Calculated properties

MACE-MPA-0 (machine-learned potential) gives Hf6VSb2 [P-62m] a second-order elastic constant C44 of 70.60 GPa, a highest Γ-point phonon frequency of the simulation cell of 166.4 cm^-1, an isotropic Poisson ratio (VRH) of 0.310, an aggregate compressional wave velocity V_P of 3.704 km s⁻¹, a shear sound speed (polycrystalline) of 1.945 km s⁻¹ and a Debye temperature from elastic wave velocities of 234.2 K. DFT (PBEsol) predicts that ZnCaCl4 [No. 88] has a second-order elastic constant C44 of 12.63 GPa, a highest Γ-point phonon frequency of the simulation cell of 295.6 cm^-1, an isotropic Poisson ratio (VRH) of 0.334, an aggregate compressional wave velocity V_P of 4.565 km s⁻¹, a shear sound speed (polycrystalline) of 2.278 km s⁻¹ and a Debye temperature from elastic wave velocities of 268.9 K. PET-OMat-S (machine-learned potential) predicts that IrHfGe [No. 186] has a second-order elastic constant C44 of 47.92 GPa, an isotropic Poisson ratio (VRH) of 0.356, an aggregate compressional wave velocity V_P of 3.963 km s⁻¹, a shear sound speed (polycrystalline) of 1.871 km s⁻¹ and a Debye temperature from elastic wave velocities of 242.1 K. As measured, IrHfGe (Pnma) has a Debye temperature of 301 K (polycrystal, calorimetric, T^3 term of low-temperature specific heat). MACE-MPA-0 (machine-learned potential) predicts that Al3Co2Ti [No. 123] has a second-order elastic constant C44 of 133.9 GPa, an isotropic Poisson ratio (VRH) of 0.268, an aggregate compressional wave velocity V_P of 7.503 km s⁻¹, a shear sound speed (polycrystalline) of 4.224 km s⁻¹ and a Debye temperature from elastic wave velocities of 593.8 K. SevenNet-l3i5 (machine-learned potential) gives SnPt4Pd4 [No. 139] a second-order elastic constant C44 of 59.36 GPa, a highest Γ-point phonon frequency of the simulation cell of 161.2 cm^-1, a formation energy referenced to the I4/mmm phases of Pd8Sn and Pt8Sn of -18.38 meV per atom, an isotropic Poisson ratio (VRH) of 0.390, an aggregate compressional wave velocity V_P of 4.010 km s⁻¹ and a shear sound speed (polycrystalline) of 1.706 km s⁻¹. PET-MAD-S 1.6 (machine-learned potential) predicts that Na2FrAsS4 [No. 121] has a second-order elastic constant C44 of 2.28 GPa, an isotropic Poisson ratio (VRH) of 0.389, an aggregate compressional wave velocity V_P of 3.069 km s⁻¹, a shear sound speed (polycrystalline) of 1.310 km s⁻¹ and a Debye temperature from elastic wave velocities of 142.6 K. MACE-MPA-0 (machine-learned potential) predicts that NiRu2GeSi2 [No. 123] has a second-order elastic constant C44 of 49.45 GPa, an isotropic Poisson ratio (VRH) of 0.378, an aggregate compressional wave velocity V_P of 6.054 km s⁻¹, a shear sound speed (polycrystalline) of 2.682 km s⁻¹ and a Debye temperature from elastic wave velocities of 388.0 K. rVV10 gives MnCa2I6 [No. 162] a second-order elastic constant C44 of 5.88 GPa, a largest local magnetic moment (spin contribution) of 4.540 μB and an isotropic Poisson ratio (VRH) of 0.289. SevenNet-0 (machine-learned potential) predicts that CdZn2STe2 [P3m1] has a second-order elastic constant C44 of 11.85 GPa, an isotropic Poisson ratio (VRH) of 0.353, an aggregate compressional wave velocity V_P of 3.508 km s⁻¹, a shear sound speed (polycrystalline) of 1.672 km s⁻¹ and a Debye temperature from elastic wave velocities of 183.5 K. PET-OMat-S (machine-learned potential) gives Sr2RhAuC [P4/mmm] a second-order elastic constant C44 of 13.84 GPa, an isotropic Poisson ratio (VRH) of 0.297, an aggregate compressional wave velocity V_P of 3.784 km s⁻¹, a shear sound speed (polycrystalline) of 2.033 km s⁻¹ and a Debye temperature from elastic wave velocities of 236.1 K. PET-OMAD-S (machine-learned potential) gives Ta3Si5C8 [No. 156] a second-order elastic constant C44 of 52.87 GPa and an isotropic Poisson ratio (VRH) of 0.303. PET-OMat-S (machine-learned potential) predicts that ScPdGa [P-62m] has a second-order elastic constant C44 of 54.87 GPa, an isotropic Poisson ratio (VRH) of 0.318, an aggregate compressional wave velocity V_P of 4.814 km s⁻¹, a shear sound speed (polycrystalline) of 2.488 km s⁻¹ and a Debye temperature from elastic wave velocities of 318.9 K. PET-MAD-S 1.6 (machine-learned potential) gives Al2Ag2La [No. 129] a second-order elastic constant C44 of 41.29 GPa, an isotropic Poisson ratio (VRH) of 0.323, an aggregate compressional wave velocity V_P of 4.269 km s⁻¹, a shear sound speed (polycrystalline) of 2.183 km s⁻¹ and a Debye temperature from elastic wave velocities of 263.5 K. r2SCAN meta-GGA gives SrVAlS4 [P4/nbm] a second-order elastic constant C44 of 14.06 GPa, a largest local magnetic moment (spin contribution) of 1.778 μB, an isotropic Poisson ratio (VRH) of 0.282, an aggregate compressional wave velocity V_P of 4.675 km s⁻¹, a shear sound speed (polycrystalline) of 2.574 km s⁻¹ and a Debye temperature from elastic wave velocities of 295.5 K. DFT (PBEsol) predicts that TiMg6O8 [No. 225] has a second-order elastic constant C44 of 118.6 GPa and an isotropic Poisson ratio (VRH) of 0.208. PET-OMAD-S (machine-learned potential) predicts that Al3CuPd4 [No. 123] has a second-order elastic constant C44 of 80.05 GPa, an isotropic Poisson ratio (VRH) of 0.392, an aggregate compressional wave velocity V_P of 4.913 km s⁻¹, a shear sound speed (polycrystalline) of 2.073 km s⁻¹ and a Debye temperature from elastic wave velocities of 291.4 K.